DFT results

crystal & space group & case & lab value & theory & remark & result \\
\hline
Ni$_{6}$MgAlC$_{2}$ & P4/mmm, no. 123 & -1.5% (001) biaxial strain & - & PBE & - & theoretical band gap 0.00 eV \\
CdZnSSe & P3m1, no. 156 & uniaxial strain ∥ [0001]: +1.2% & - & PET-OMAD-S (machine-learned potential) & without LO-TO splitting & maximum zone-center phonon frequency (no LO-TO splitting) 270 cm-1 \\
GaYN2 & P3m1 & - & - & LDA & - & cell volume per atom 14.3 Å³ per atom \\
Li$_{2}$ClI & R$\bar{3}$m, no. 166 & -1.2% (10$\bar{1}$0) biaxial strain & - & HSE06@PBE & - & theoretical lowest direct bandgap 4.228 eV \\
ZrSnO$_{4}$ & Pc, no. 7 & - & - & MACE-MPA-0 (machine-learned potential) & - & cell volume per atom 12.3 Å³ per atom \\
InGaAs$_{2}$ & Cm, no. 8 & uniaxial strain ∥ [010]: +1.6% & - & PBE & - & energy relative to the unstrained structure 1.558 meV per atom; uniaxial stress (tension positive) 1.204 GPa \\
SnGe$_{3}$ & R3m, no. 160 & uniaxial strain ∥ [0001]: -2% & - & PET-MAD-S 1.6 (machine-learned potential) & - & cell volume per atom 25.9 Å³ per atom \\
Co$_{2}$Ni$_{3}$Cu$_{2}$ & Cm, no. 8 & - & - & PET-OMat-S (machine-learned potential) & - & minimum optical phonon frequency ω$_{min}$ at the Γ point (imaginary modes negative) 124.3 cm-1 \\
L12 Ni$_{3}$Fe & Pm$\bar{3}$m, no. 221 & - & volume 11.14 Å³/atom (diffraction) & PBE & - & cell volume per atom 11.1 Å³ per atom \\
In$_{4}$Al$_{2}$P$_{3}$Sb$_{3}$ & P3m1, no. 156 & - & - & PBE & - & formation energy per atom -0.19 eV atom⁻¹ \\
Ba$_{2}$ZrPbO$_{6}$ & I4/m, no. 87 & +1.6% (001) biaxial strain & - & PBEsol & - & static relative permittivity 40.2 \\
SrCaCu2Se4 & P4/mmm & - & - & PBE+D3 & - & theoretical band gap 0.00 eV \\
RbLaF$_{4}$ & R$\bar{3}$m, no. 166 & +1.6% (0001) biaxial strain & - & PBE & doubtful & harmonic average of the effective mass of holes over crystal directions 4.427 m₀ \\
AgHgO & P4/mmm & - & - & PBE & without LO-TO splitting & maximum zone-center phonon frequency (no LO-TO splitting) 462 cm-1 \\
NiAs-type chromium antimonide & - & - & - & SCAN & - & magnetization M 1.51 μB/atom \\
RuCuAg & I4mm & +1.5% biaxial strain in the (110) plane & - & PBE & - & N(E) within ~0.2 eV of E$_{F}$ 0.885 states/eV per atom; average v$_{F}$ 3.944 10⁵ m/s \\
Ba$_{2}$TiTaO$_{6}$ & P4/mmm, no. 123 & -1% (001) biaxial strain & - & PBE & - & ε$_{zz}$ (z normal to the (001) plane) 0.706 % \\
W$_{2}$MoGe$_{3}$Si$_{3}$ & I4mm, no. 107 & -1% (001) biaxial strain & - & r2SCAN & - & ε$_{zz}$ (z normal to the (001) plane) 0.408 % \\
TaWRh$_{6}$ & P4/mmm, no. 123 & - & - & PET-OMat-S (machine-learned potential) & - & formation energy per atom -0.43 eV atom⁻¹ \\
K2NiF4-type dicalcium silicate & - & - & - & HSE06@PBE & - & theoretical lowest direct bandgap 7.211 eV \\
AgFe2Al3O8 & R3m & - & - & PBE+U & - & formation energy per atom -2.36 eV atom⁻¹ \\
TaW$_{2}$MoP$_{4}$ & Pmm2, no. 25 & uniaxially strained by +3% along [100], zero transverse strain & - & PBE & - & mean nearest-neighbour distance 2.489 Å; minimum first-shell distance around W 2.493 Å; longest W–neighbour distance in the first coordination sphere 2.516 Å \\
hexagonal tungsten disilicide & - & -1.5% (0001) biaxial strain & WSi2 (I4/mmm): highest zone-centre phonon 450 cm⁻¹ (film, Raman scattering) & MACE-MPA-0+D3(BJ) (machine-learned potential) & without LO-TO splitting & maximum zone-center phonon frequency (no LO-TO splitting) 451 cm-1 \\
Fe$_{3}$NiC & Pm$\bar{3}$m, no. 221 & - & - & LDA & - & electronic DOS g(E$_{F}$) 0.951 states/eV per atom; spin polarization P close to the Fermi level -73.31 %; maximum site-projected spin moment 1.651 μB \\